Task: estimate the optB88-vdW result for Al6CuPt3 (P3m1) (remark: doubtful: it includes the strain energy of another functional's geometry).
Answer: ΔEf -0.82 eV per atom

Q: What does OFR2 give for SnAg4Au4 (I4/mmm) (remark: doubtful: it includes the strain energy of another functional's geometry)?
A: The ΔEf is -0.05 eV per atom.

Task: estimate the r2SCAN+rVV10 result for Lu5SbTeO12 (P1) (remark: doubtful: it includes the strain energy of another functional's geometry).
Answer: enthalpy of mixing ΔH_mix from the R-3 end members Sb6TeO12 and Lu6TeO12 22.68 meV/atom

Q: What does r2SCAN give for Si substituting for C (next to 3 Ta and 3 V) in HfTaVC2 (R3m) (1 in 14)?
A: The density of states within about 0.4 eV of the Fermi energy is 0.464 states/eV per atom.

Q: What does r2SCAN+SOC give for the (110) surface of Pd5Ag (P4/mmm) (11.7 Å film) (remark: doubtful: it includes the strain energy of another functional's geometry)?
A: The surface energy per unit area is 1.60 J/m2.

Q: What does vdW-DF3-opt1 give for the (110) surface of TaNbW2 (P4/mmm) (4.5 Å film) (remark: doubtful)?
A: The density of states within about 0.2 eV of the Fermi energy is 1.444 states/eV per atom.

Q: What does HISS give for a neutral Zr vacancy (site 1 of 2) in zirconia (ZrO2) (C2/m) (36-atom supercell)?
A: The theoretical max. energy gap near EF is 2.505 eV, the theoretical energy gap between occupied and unoccupied states is 1.702 eV, the net spin magnetisation per cell is 4 μ_B and the highest spin moment of any atom is 0.926 μ_B.
As measured, undoped ZrO2 (P21/c) has a band gap of 5.5 eV.

Q: What does r2SCAN give for a (010) film of TiRh2 (about 12 Å thick)?
A: The density of states within about 0.2 eV of the Fermi energy is 0.788 states/eV per atom.